Simulation summary

formula & space group & case & functional & remark & result & experiment \\
\hline
BiNaS$_{2}$ & R3m & - & PBEsol & - & mean electron mass 0.22 electron masses & - \\
CuYOSe & P4/nmm & under an applied pressure of 5 GPa & N12 & - & volume 15.0 Å³ per atom & - \\
TaGe & P2$_{1}$3 & - & AM05 & - & volume 16.3 Å³ per atom & - \\
TeOH$_{2}$ & Pca2$_{1}$ & - & rVV10 & - & volume 13.4 Å³ per atom & - \\
palladinite (PdO) & - & - & PBEsol & - & volume 12.3 Å³ per atom & volume = 12.23 Å³/atom (diffraction) \\
Al$_{3}$ZnSc$_{3}$Si$_{2}$ & P$\bar{6}$2m & - & r2SCAN & - & resistivity at 300 K 40.2 μΩ cm & - \\
Cd2Hg3Te5 & R3m & -1% biaxial strain in the (0001) plane & r2SCAN & without LO-TO splitting & top optical phonon 153 cm⁻¹ & - \\
monoclinic Bi1 S1 Sb3 Se1 Te4 & No. 8 & - & LDA & doubtful: it includes the strain energy of another functional's geometry & energy of mixing from Sb4SSeTe4 and Bi4SSeTe4 in the Cm structure 4.165 meV/atom & - \\
SiSb2Se4 & R-3m & on the lattice of SiSb2Te4 & LDA & doubtful: the gap is so narrow that the bands may be crossed or inverted & computed smallest direct gap 0.734 eV & - \\
KPd2P2 & I4/mmm & - & PBEsol & - & volume 20.6 Å³ per atom & - \\
Sn$_{2}$BaO$_{3}$ & Imma & - & LAK & doubtful: it includes the strain energy of another functional's geometry & energy of formation -2.05 eV per atom & - \\
ordered Mg$_{0.6}$Zn$_{0.4}$Se & I$\bar{4}$m2 & under uniaxial strain of +3% in the [110] direction & PBEsol & - & volume 24.7 Å³ per atom & - \\